Simulation summary

Q: What does DFT (PBEsol) give for STO [R3m] (remark: doubtful: it includes the strain energy of another functional's geometry)?
A: The formation energy from the elements is -3.23 eV atom⁻¹.
Measurements on SrTiO3 (Pm-3m) find a formation enthalpy of -398.9 kcal/mol, or -3.46 eV/atom.

Q: What does r2SCAN+D3(BJ)-ATM give for SnPt3SSe7 [Pm] (remark: doubtful: it relaxed to a cell whose proportions differ from the given one's by over 8%)?
A: The formation energy from the elements is -0.46 eV atom⁻¹.

Q: What does DFT (PBEsol) give for Os2GaP [P21]?
A: The formation energy from the elements is -0.12 eV atom⁻¹.

Q: What does DFT-LDA give for ordered Si0.5Sn0.5 [Fm-3m]?
A: The formation energy from the elements is 0.27 eV atom⁻¹.

Q: What does DFT (PBEsol) give for beta-manganese dioxide (remark: not the ground state)?
A: The formation energy from the elements is -1.74 eV atom⁻¹.
In experiments on it, the formation enthalpy is -520 kJ/mol (298 K, Kubaschewski thermochemical tables).

Task: estimate the DFT (PBEsol) result for Ce2RuBiO6 [P4/mmm] (remark: doubtful).
Answer: formation energy from the elements -1.63 eV atom⁻¹

Q: What does PBE+D3(BJ) give for ordered Mo0.25W0.75S0.5Se1.5 [Pm]?
A: The formation energy from the elements is -0.69 eV atom⁻¹.

Task: estimate the DFT (PBEsol) result for BaFe2HfO6 [P4/mmm].
Answer: formation energy from the elements -2.07 eV atom⁻¹

Task: estimate the MACE-MPA-0 (machine-learned potential) result for MgZnGe2O4 [Cm].
Answer: formation energy from the elements -1.56 eV atom⁻¹

Q: What does PBE+U give for Eu2Fe2CoGe5 [Ibam]?
A: The formation energy from the elements is -0.31 eV atom⁻¹.

Q: What does DFT (PBE) give for ordered Ba1.5Sr0.5OCl2 [Cm]?
A: The formation energy from the elements is -2.60 eV atom⁻¹.

Q: What does MS2 give for Ir3MgN [Pm-3m] (remark: doubtful: it includes the strain energy of another functional's geometry)?
A: The formation energy from the elements is 0.41 eV atom⁻¹.

Task: estimate the rSCAN result for ordered Ga0.6Al0.4P0.4Sb0.6 [R3m] (remark: doubtful: it includes the strain energy of another functional's geometry).
Answer: formation energy from the elements -0.35 eV atom⁻¹

Q: What does vdW-DF give for IrCuAl2 [P4/mmm] (remark: doubtful: it includes the strain energy of another functional's geometry)?
A: The formation energy from the elements is -0.53 eV atom⁻¹.

Q: What does DFT (PBE) give for Y8CrIn3 [P63mc]?
A: The formation energy from the elements is -0.25 eV atom⁻¹.

Task: estimate the PET-OMAD-S (machine-learned potential) result for SnCu [R-3m].
Answer: formation energy from the elements 0.13 eV atom⁻¹

Q: What does PW91 give for Ag2TaNbO6 [R3]?
A: The formation energy from the elements is -2.03 eV atom⁻¹.

Q: What does PBE+U give for Eu7F12Cl2 [P-6]?
A: The formation energy from the elements is -3.96 eV atom⁻¹.

Q: What does DFT (PBEsol) give for Na2NbNO6 [R32]?
A: The formation energy from the elements is -1.42 eV atom⁻¹.

Task: estimate the DFT (PBE) result for YNdO3 [P3m1].
Answer: formation energy from the elements -3.42 eV atom⁻¹

Task: estimate the DFT (PBEsol) result for Sr3HfTi2O9 [P4/mmm] (remark: doubtful: it includes the strain energy of another functional's geometry).
Answer: formation energy from the elements -3.26 eV atom⁻¹

Q: What does DFT (PBE) give for Na2CaNI [P4/mmm]?
A: The formation energy from the elements is -0.61 eV atom⁻¹.

Task: estimate the r2SCAN meta-GGA result for InGa5Sb6 [R3] (remark: doubtful: it includes the strain energy of another functional's geometry).
Answer: formation energy from the elements -0.23 eV atom⁻¹

Task: estimate the PBE+D3(BJ) result for ordered In0.5Ga0.5S [P-6m2].
Answer: formation energy from the elements -0.63 eV atom⁻¹